When BaCuSi2 (No. 63) is calculated with DFT-LDA, the computed band gap is 0.00 eV.
When Pb2KCuS2F2 (P-4m2) (on the lattice of Pb2AgCuS2F2) is calculated with DFT (r2SCAN), the average electron effective mass is 0.37 mₑ.
When Zr3HfSb2As2 (No. 187) is calculated with DFT (PBEsol), the cell volume per atom is 21.6 Å³ per atom.
When Ba3Sr2CdO6 (No. 5) is calculated with hybrid DFT (HSE06), the E_f is -2.37 eV/atom.
When B5PAs2Sb2 (No. 119) is calculated with DFT (PBEsol), the E_f is 0.14 eV/atom.
When AlB2-type MnB2 (No. 191) (sheared by +2.25% between the [1-100] and [0001] axes) is calculated with HISS, the electronic density of states near the Fermi level (within about 0.4 eV) is 0.066 states/eV per atom.
When Zn6S3Se2Te (No. 160) is calculated with DFT (r2SCAN), the cell volume per atom is 22.1 Å³ per atom.
We ran DFT (r2SCAN) on Ga4Al2N5P (Cm) (at 2 GPa) and found that its median optical excitation energy is 7.162 eV.
We ran DFT (PBEsol) on PtRhNiAl3 (No. 99) and found that its electronic density of states near the Fermi level (within about 0.2 eV) is 0.360 states/eV per atom, its shear modulus (VRH average) is 63.96 GPa, its Young's modulus (Voigt–Reuss–Hill average) is 172.9 GPa, its single-crystal elastic constant C11 is 248.5 GPa, its single-crystal elastic constant C12 is 154.2 GPa and its single-crystal elastic constant C13 is 181.3 GPa.
When NiCo6Ge (No. 187) is calculated with hybrid DFT (HSE06), the electronic density of states near the Fermi level (within about 0.2 eV) is 0.224 states/eV per atom, the spin polarization ratio near the Fermi energy is -21.11 % and the largest on-site spin moment is 2.000 μB.
We ran OFR2 on Ni3Pd (I4/mmm) (spins ferromagnetic) (remark: doubtful: it includes the strain energy of another functional's geometry) and found that its E_f is 0.04 eV/atom.
We ran DFT (PBEsol) on BaNiPb3 (No. 107) (constrained to the BaPdPb3 lattice) and found that its electronic density of states near the Fermi level (within about 0.2 eV) is 0.396 states/eV per atom, its shear modulus (VRH average) is 19.66 GPa, its Young's modulus (Voigt–Reuss–Hill average) is 50.46 GPa, its single-crystal elastic constant C11 is 66.78 GPa, its single-crystal elastic constant C12 is 28.55 GPa and its single-crystal elastic constant C13 is 24.01 GPa.
When CaH2 (No. 225) (-1% biaxial strain parallel to (001)) is calculated with hybrid DFT (HSE06), the computed minimum direct band gap is 4.137 eV, the E_strained − E_unstrained is 1.079 meV atom⁻¹ and the average in-plane stress (tensile positive) is -1.130 GPa.
When Cr3C (Pnma) is calculated with optB88-vdW (remark: doubtful: it includes the strain energy of another functional's geometry), the E_f is -0.12 eV/atom.
We ran DFT (PBEsol) on rock-salt PbS (-0.5% biaxial strain parallel to (110)) and found that its minimum optical phonon frequency ω_min at the Γ point (imaginary modes negative) is 70.81 cm^-1.
When NiRhPdGa (No. 216) is calculated with WC, the electronic density of states near the Fermi level (within about 0.2 eV) is 1.112 states/eV per atom, the average vF is 1.730 10⁵ m/s, the spin polarization ratio near the Fermi energy is -69.54 % and the largest on-site spin moment is 0.621 μB.
We ran DFT (r2SCAN) on Ta3Nb2C5 (No. 71) (+1.5% biaxial strain parallel to (010)) and found that its cell volume per atom is 11.4 Å³ per atom.
When Nb2GaC (R-3m) is calculated with DFT (PBEsol), the electronic density of states near the Fermi level (within about 0.2 eV) is 0.438 states/eV per atom, the average vF is 4.867 10⁵ m/s, the shear modulus (VRH average) is 83.86 GPa, the Young's modulus (Voigt–Reuss–Hill average) is 217.9 GPa, the single-crystal elastic constant C11 is 329.8 GPa and the single-crystal elastic constant C12 is 97.60 GPa.
We ran r2SCAN+D3(BJ) on ferrocene (C10H10Fe) (No. 14) (under an applied pressure of 2 GPa) and found that its cell volume per atom is 7.9 Å³ per atom.
When InB3N4 (No. 38) (biaxially strained by +1.5% in the (010) plane, cell otherwise fixed) is calculated with DFT (PBEsol), the harmonic mean of the directional hole effective masses is 0.527 mₑ, the E_strained − E_unstrained is 6.871 meV atom⁻¹ and the average in-plane stress (tensile positive) is 7.817 GPa.
We ran DFT (r2SCAN) on InAl5As4P2 (P3m1) (at 4 GPa) and found that its median optical excitation energy is 5.040 eV.
We ran hybrid DFT (HSE06) on chalcopyrite CdGeAs2 (No. 122) and found that its computed minimum direct band gap is 0.449 eV. Experiment gives it a band gap of 0.53 eV.
When PbLaFeSnO6 (No. 7) is calculated with hybrid DFT (HSE06) (remark: not the ground state), the E_f is -2.02 eV/atom.
We ran DFT (r2SCAN) on Pb4MnSe2Te3 (No. 107) (+2.4% biaxial strain parallel to (001)) (remark: not the ground state) and found that its cell volume per atom is 32.4 Å³ per atom.